YScAl6 (space group P4/mmm, #123) was studied in anisotropic Eliashberg theory in r²SCAN, where its superconducting temperature by anisotropic Eliashberg theory in r2SCAN equals 0.0 K. TiNb4 (space group I4/m) was studied in anisotropic Eliashberg theory in r²SCAN, where its superconducting temperature by anisotropic Eliashberg theory in r2SCAN equals 19.5 K. V4Be2C5 (space group P-3m1, #164) was studied in anisotropic Eliashberg theory in r²SCAN, where its superconducting temperature by anisotropic Eliashberg theory in r2SCAN equals 3.9 K. TiVMoB6 (space group P6mm, #183) was studied in anisotropic Eliashberg theory in r²SCAN, where its superconducting temperature by anisotropic Eliashberg theory in r2SCAN equals 3.9 K. HfZrN2 (space group P63/mmc) was studied in anisotropic Eliashberg theory in r²SCAN, where its superconducting temperature by anisotropic Eliashberg theory in r2SCAN equals 0.0 K. AlB2-type magnesium diboride was studied in anisotropic Eliashberg theory in r²SCAN, where its superconducting temperature by anisotropic Eliashberg theory in r2SCAN equals 38.6 K. In experiments on it, the superconducting temperature is 39 K (by resistivity and magnetic susceptibility, on a polycrystal). Within anisotropic Eliashberg theory in r²SCAN, Ba6IrAu (space group R3) is found to have a superconducting temperature by anisotropic Eliashberg theory in r2SCAN of 0.0 K. Within anisotropic Eliashberg theory in r²SCAN, Tc8RhGe (space group Amm2) is found to have a superconducting temperature by anisotropic Eliashberg theory in r2SCAN of 6.5 K. Within anisotropic Eliashberg theory in r²SCAN, Ra4Pb3Sn (space group Pmm2, #25) is found to have a superconducting temperature by anisotropic Eliashberg theory in r2SCAN of 0.0 K. Li2Sc2MgTi2B12 (space group R3m, #160) was studied in anisotropic Eliashberg theory in r²SCAN, where its superconducting temperature by anisotropic Eliashberg theory in r2SCAN equals 46.0 K. La4PtGa12 (space group Im-3m, #229) was studied in anisotropic Eliashberg theory in r²SCAN, where its superconducting temperature by anisotropic Eliashberg theory in r2SCAN equals 0.2 K. WMo3Re4 (space group Pmm2, #25) was studied in anisotropic Eliashberg theory in r²SCAN, where its superconducting temperature by anisotropic Eliashberg theory in r2SCAN equals 16.9 K.